Formula	Symmetry	System	measured	Theory	Remark	Result
L21 Co2FeAl	-	-	-	WC	doubtful	density of states within about 0.2 eV of the Fermi energy 0.273 states/eV per atom; spin polarization near the Fermi level 58.23 %
MnCo2Ni	Pmm2	-	-	DFT-PBEsol	-	density of states within about 0.2 eV of the Fermi energy 1.520 states/eV per atom; average Fermi velocity 1.810 10⁵ m/s; spin polarization near the Fermi level 17.34 %; largest local spin magnetic moment μ_spin 2.217 μB
RbKAu2	Fm-3m	at 3 GPa	-	optB88-vdW	-	lowest Γ-point phonon frequency excluding acoustic modes (imaginary reported as negative) 51.80 cm^-1
Ca2ZnO3	P-6m2	-	-	DFT-r2SCAN	-	calculated lowest direct band-gap energy E_dir 2.243 eV
TaMo3Se8	P-6m2	-	-	DFT-PBE	doubtful: it includes the strain energy of another functional's geometry	heat of formation -0.69 eV per atom
Li2PdCd	Fm-3m	-	-	DFT (LDA)	-	density of states within about 0.2 eV of the Fermi energy 0.311 states/eV per atom; average Fermi velocity 9.206 10⁵ m/s
TiMn2 Laves phase	-	-2% biaxial strain in the (0001) plane	unstrained TiMn2 (P63/mmc): volume = 13.27 Å³/atom (diffraction)	SevenNet-0 (machine-learned potential)	-	V/N 12.5 Å³/atom
Si2CGe	I-42d	-	-	GFN1-xTB (tight binding)	doubtful	mh* (harmonic average over directions) 1.468 m₀
HfCrTiN3	Imm2	-	-	DFT-PBE	-	ρ_calc 8.695 g/cm³; average nearest-neighbor distance 2.116 Å; a-axis lattice constant 3.073 Å; b 4.367 Å; c 9.118 Å; average of the 6 shortest interatomic distances from the Cr site 2.149 Å
CuNi2O3	Cmcm	-	-	DFT-PBE	-	calculated bandgap 0.00 eV
PtMoTe4	P-6m2	-1% biaxial strain in the (0001) plane	-	DFT-PBE	-	calculated bandgap 0.00 eV
Sr2HfTiO6	Fm-3m	-2% biaxial strain in the (001) plane	-	DFT-PBEsol	-	ρ_calc 6.662 g/cm³; average nearest-neighbor distance 2.102 Å; shortest Sr–neighbor distance in the first coordination shell 2.770 Å; longest Sr bond length in the first coordination shell 2.815 Å; perpendicular strain ε⊥ along the (001) normal 1.125 %
WSSe	-	two-dimensional (2D) nanosheet	-	DFT-PBEsol	-	average nearest-neighbor distance 2.456 Å; vertical distance between the top and bottom atoms 3.350 Å; a-axis lattice constant 3.167 Å; average of the 6 shortest interatomic distances from the W site 2.481 Å
orthorhombic gadolinium scandate	-	-3% uniaxial strain along [100]	-	rigid-ion Morse (force field)	-	energy relative to the unstrained structure 8.899 meV atom⁻¹; longitudinal stress in uniaxial tension (+) or compression (−) -7.430 GPa
ReC2	P63/mmc	-	-	DFT-PBEsol	without LO-TO splitting	highest Γ-point phonon frequency 640 cm^-1
CrAsSe4	-	two-dimensional (2D) nanosheet, +1.5% biaxial strain in its plane	-	HSEsol	doubtful: the k-mesh, or the interpolation on it, may be too coarse	largest local spin magnetic moment μ_spin 2.981 μB
Ge5SSe9	P3m1	-	-	PBE+D3(BJ)	-	ρ_calc 5.569 g/cm³; average nearest-neighbor distance 2.555 Å; a-axis lattice constant 3.578 Å; c 29.74 Å; average of the 6 shortest interatomic distances from the Ge site 2.558 Å
Ba3SnTi2O9	Cmm2	-	-	rVV10	doubtful	CBM effective mass 1.04 m₀
AgNiAsCl	R3m	+0.8% biaxial strain in the (0001) plane	-	DFT-PBEsol	-	density of states within about 0.2 eV of the Fermi energy 0.586 states/eV per atom; average Fermi velocity 3.405 10⁵ m/s; energy relative to the unstrained structure 0.715 meV atom⁻¹; mean in-plane normal stress in the tension-positive convention 0.676 GPa
CdSnTe3	R3m	+1.5% uniaxial strain along [1-100]	-	DFT-PBE	-	mean transverse strain ε_trans -0.521 %
Ge9Si	I-4m2	-	-	DFT (LDA)	doubtful: the gap is so narrow that the bands may be inverted	CBM effective mass 0.11 m₀
BaHfGe2Cl	Cc	+2.4% uniaxial strain along [100]	-	MS2	-	density of states within about 0.2 eV of the Fermi energy 0.336 states/eV per atom
SnGeO2S2	Cmmm	at 4 GPa	-	DFT-PBE	-	V/N 15.3 Å³/atom
GeSn4S2Te3	I4mm	at 0.5 GPa	-	SevenNet-l3i5 (machine-learned potential)	-	V/N 28.8 Å³/atom